Crystal	Space group	System	Method	Remark	Result	experiment
Si: silicon with 1 C, 2 O and 2 H added, structure 7d32e2	-	-	our DFT code (PBEsol)	-	energy change from the start -0.35 eV	-
WO₂Cl₂ (tungsten dioxydichloride)	Cc	-	hybrid DFT (HSE06)	-	computed min. direct gap 3.19 eV	band gap 2.8 eV (UV-vis diffuse reflectance)
PON (phosphoryl nitride)	P2₁2₁2₁	spin-unpolarized	DFT (r2SCAN)	-	computed min. direct gap 5.16 eV	-
AsB₂NaO₆	Pna2₁	-	DFT (r2SCAN)	-	V/N 14 Å^3/atom	-
zirconium palladium phosphide (ZrPdP)	Pnma	-	DFT (r2SCAN)	-	formation enthalpy -1.2 eV/atom	-
actinium protactinium oxide (AcPaO₄)	Cmc2₁	(010) facet	r2SCAN+rVV10	-	surface energy per unit area 1.2 J m⁻²	-
potassium tungsten cobalt arsenide (K₃W₂Co₄As₆)	C2/m	(001) facet	DFT (r2SCAN)	-	work function 1.3 eV	-
cesium carbide (CsC₂)	R3̄m	-	r2SCAN+rVV10	-	V/N 36 Å^3/atom	-
thorium gallium nitride (ThGa₃N)	P4/nmm	-	DFT (r2SCAN)	-	V/N 20 Å^3/atom	-
rhodium tantalum oxide (RhTaO₄)	I4₁md	-	hybrid DFT (HSE06)	-	computed min. direct gap 2.77 eV	-
LiAlO2	P63mc	neutral Al vacancy	DFT (r2SCAN)	-	change in total cell magnetization due to one vacancy 3 Bohr magnetons	-
potassium yttrium telluride (KYTe₂)	R3̄m	-	r2SCAN+rVV10	-	formation enthalpy -1.7 eV/atom	-
GeNa₂S₃	C2/m	-	DFT (r2SCAN)	-	formation enthalpy -0.9 eV/atom	-
Cu2O, doped with 10^18.5 cm⁻³ Li, grown at 1100 °C with anion share 0.3	-	-	HSE06 defect energies in mass-action equilibrium	-	log₁₀ of the concentration of compensating charges in cm⁻³ 15.44	-
Y3ThP4	I4/mmm	-	DFT (r2SCAN)	-	formation enthalpy -1.9 eV/atom	-
Sr-Ni compound SrNi₃	R3̄m	-	DFT (r2SCAN)	-	density 7.12 g/cm3; E_hull (compound itself excluded from the hull) 77 meV/atom; cohesive energy (E_coh) 3.89 eV/atom	-
germanium (dopant: aluminum, concentration: 10^19.63 atoms/cm³, growth temperature: 900 °C)	-	-	VASP (PBEsol with hybrid band edges)	in holes, at the solubility limit	common logarithm of the doping limit per cubic centimetre 20.46	-
BaLa5In2	P4/mmm	-	r2SCAN+rVV10	-	total magnetic moment per atom 0.1 μB/atom	-
cesium nickel copper selenide (CsNi₂Cu₂Se₂)	Cmmm	(010) facet, spin-unpolarized	DFT (PBE)	-	work function 1.2 eV	-
Sr-Lu-Ir compound SrLu₁₁Ir₁₂	Cmmm	(130) facet	DFT (r2SCAN)	-	surface energy per unit area 1.9 J m⁻²	-
ordered AlTe₀.₅Se₀.₅	P2₁/m	-	hybrid DFT (HSE06)	-	computed min. direct gap 1.90 eV	-
Nb5AlSn3	P63/mcm	species: O2	DFT (r2SCAN)	-	negative of the reaction energy for O₂ uptake 10.19 eV per molecule; O₂ uptake by weight in the first reaction step 0.8 %	-
rhodium lead carbide (Rh₃PbC)	Pm3̄m	-	DFT (r2SCAN)	-	total magnetic moment per atom 0.0 μB/atom	-
BiI₄La₃O₄	P4mm	-	DFT (r2SCAN)	-	formation enthalpy -2.6 eV/atom	-